Calculated properties

At the PET-OMAD-S (machine-learned potential) level, TiWCN (R3m, No. 160) (at 6 GPa) shows a volume of 10 Å³ per atom.
At the GGA-PBEsol level, NaLiFe2As2 (P4mm, No. 99) shows a density of states within about 0.2 eV of the Fermi level of 0.557 states/eV per atom.
At the LDA level, Na4Br3Cl (Pm-3m, No. 221) (+1% biaxial strain in the (001) plane) shows a theoretical smallest direct gap of 4.222 eV.
According to GGA-PBE, Sn2Si4CGe5 (Cm, No. 8) (at 2 GPa) has a theoretical band gap of 0.0 eV.
According to r²SCAN, post-perovskite calcium iridate has a net moment of 0.2 μB per atom. In the lab, it shows a saturation moment per atom of 0.008 μB (polycrystal, 5 K, SQUID magnetometry).
At the GGA-PBEsol level, Cu3Au-type Nb3Si shows a volume of 16 Å³ per atom. Measurements on Nb3Si (Pm-3m) find a volume of 18.79 Å³/atom (diffraction).
At the r²SCAN level, CaCu2O4 (I4_1/a, No. 88) (-3% biaxial strain in the (001) plane) shows a volume of 11 Å³ per atom.
At the GGA-PBE level, Cs2NaAuCl6 (I4/mmm) (-1.2% biaxial strain in the (110) plane) (remark: doubtful) shows a hole mass (harmonic mean over directions) of 2.236 m_e.